| Crystal | Space group | Case | Functional | Remark | Result | experimental value |
|---|---|---|---|---|---|---|
| MoWTiC2 | No. 160 | - | PET-MAD-S 1.6 (machine-learned potential) | without LO-TO splitting | top optical phonon 631 cm-1 | - |
| InAl2PAs2 | I-4m2 | -0.75% biaxial strain in the (001) plane | LDA | - | hole mass (harmonic mean over directions) 0.205 m_e; energy relative to the unstrained cell 0.875 meV/atom; mean in-plane stress, positive in tension -0.817 GPa | - |
| zinc-blende InP | F-43m | -1% biaxial strain in the (110) plane | PBEsol | - | shear modulus (Hill average) 31.94 GPa; Young's modulus (Hill average) 83.24 GPa; energy relative to the unstrained cell 2.045 meV/atom; mean in-plane stress, positive in tension -1.292 GPa; Poisson's ratio (Hill average) 0.303 | InP (zincblende, F-43m): Poisson's ratio 0.369 (single crystal, 300 K, stress and transverse strain within {111} plane, from measured elastic constants, ultrasonic wave velocities); unstrained InP (F-43m): shear modulus 33 GPa, Young's modulus 89 GPa |
| CdTe (cadmium(II) telluride) | - | - | PBE | doubtful | mean electronic relative permittivity 9.680; long-wavelength refractive index (mean over directions) 3.111 | electronic permittivity 7.1, refractive index 2.75 (at 1400 nm) |
| rutile-type silicon(IV) oxide | - | - | PBE0@PBE | - | calculated band gap 8.26 eV | optical gap 8.75 eV (single crystal, 290 K, optical absorption threshold) |
| CuAl | No. 129 | on the lattice of TiCu | LDA | - | density of states within about 0.2 eV of the Fermi level 0.283 states/eV per atom; mean Fermi velocity 8.491 10⁵ m/s | - |
| 2H-SiC | P63mc | - | PET-OMAD-S (machine-learned potential) | without LO-TO splitting | top optical phonon 839 cm-1 | SiC (3C (zinc blende), F-43m): highest zone-centre phonon 797.5 cm⁻¹ (292 K, FTIR reflectance) |
| kotulskite (palladium monotelluride) | - | -0.75% biaxial strain in the (0001) plane | PBEsol | - | lattice constant a 4.128 Å; lattice constant c 5.655 Å; density 9.310 g/cm³; mean distance to the nearest neighbour 2.771 Å; shortest distance from Te to its first shell of neighbours 2.771 Å; longest distance from Te to its first shell of neighbours 2.771 Å | unstrained PdTe (NiAs type, P63/mmc): a = 4.14 Å; unstrained PdTe (kotulskite, nickeline type, P63/mmc): density 9.18 g/cm³ |
| Cu (copper) | - | - | r2SCAN | - | density of states within about 0.2 eV of the Fermi level 0.285 states/eV per atom; mean Fermi velocity 11.41 10⁵ m/s; Drude plasma energy (mean over directions) 9.261 eV; resistivity times mean free path, ρλ (mean over directions) 6.579 10⁻¹⁶ Ω m² | plasma energy 9.3 eV (optical constants) |
| TiTaC2 | No. 123 | - | r2SCAN | - | phonon-limited resistivity at 300 K 15.3 μΩ cm | - |
| InScYN3 | No. 156 | - | PBEsol | - | energy of formation -1.25 eV/atom | - |
| antifluorite dimagnesium silicide | - | +1.6% uniaxial strain along [111] | GW (G0W0 from PBE) | - | calculated band gap 0.50 eV | unstrained Mg2Si (antifluorite, Fm-3m): band gap 0.77 eV (0 K, indirect) |
| YSeH | No. 187 | +2.4% uniaxial strain along [11-20] | AM05 | - | calculated band gap 1.30 eV | - |
| Zr3CN2 | No. 164 | - | r2SCAN+D3(BJ) | - | energy of formation -1.75 eV/atom | - |
| GaN (gallium mononitride) | - | -3% biaxial strain in the (0001) plane, other dimensions held | SCAN | - | energy relative to the unstrained cell 34.26 meV/atom; mean in-plane stress, positive in tension -17.30 GPa | - |
| Pb3HgF8 | No. 221 | - | PET-OMAD-S (machine-learned potential) | - | shear modulus (Hill average) 16.95 GPa; Young's modulus (Hill average) 47.51 GPa; highest zone-centre vibration of the computed cell 319.3 cm⁻¹; energy of mixing from PbF2 and HgF2 in the Fm-3m structure 0.512 meV/atom; Poisson's ratio (Hill average) 0.401; longitudinal speed of sound in a polycrystal 3.523 km/s | - |